SbSe2 (space group C2/m), (11-5) face
functional: r2SCAN+rVV10
E_surf: 0.4 J/m²

RhTm3O6 (space group R-3)
functional: r2SCAN meta-GGA
density ρ: 8.98 g/cm³
decomposition energy (negative if stable): 23 meV per atom

V5O9 (space group P1)
functional: r2SCAN+U
ΔE_f: -2.5 eV per atom
measured: V5O9 (P-1): formation enthalpy -3393 kJ/mol (powder, 298.15 K, combustion calorimetry)

CuSr2O2Se (space group P4/mmm)
functional: r2SCAN meta-GGA
ΔE_f: -2.1 eV per atom

rock-salt YSe (space group Fm-3m)
functional: r2SCAN meta-GGA
net magnetic moment μ: 0.0 μB/atom

GeI3 (space group Pnma), (100) face
functional: r2SCAN+rVV10
E_surf: 0.1 J/m²

V3CaO8 (space group C2/m)
functional: r2SCAN+U+rVV10
density ρ: 3.41 g/cm³
decomposition energy (negative if stable): 22 meV per atom

powellite (MoCaO4)
functional: G₀W₀@r2SCAN, before the exciton
theoretical G₀W₀ quasiparticle gap (excitonic effects neglected): 5.71 eV